Calculated properties

ordered GeS0.25Te0.75 [R3m] by PBEsol → shear modulus (Hill average) 29.57 GPa, Young's modulus (Hill average) 72.84 GPa, elastic constant C11 93.75 GPa, elastic constant C12 22.23 GPa, elastic constant C13 32.94 GPa, elastic constant C33 53.10 GPa
C12H9NOS2 [P21/c], under 1 GPa by r²SCAN+rVV10 → volume 10.0 Å³ per atom [measured: C12H9NOS2 (P21/c) at ambient pressure: volume 11.04 Å³/atom (100 K, diffraction)]
TaPd [R-3m] by r2SCAN → density of states within about 0.2 eV of the Fermi level 0.846 states/eV per atom, mean Fermi velocity 4.928 10⁵ m/s, shear modulus (Hill average) 64.46 GPa, Young's modulus (Hill average) 175.1 GPa, energy relative to the P4/nmm structure 268.9 meV/atom, Poisson's ratio (Hill average) 0.358
CuMn2Al3 [P4/mmm] by PBEsol+SOC → net moment 0.70 μB per atom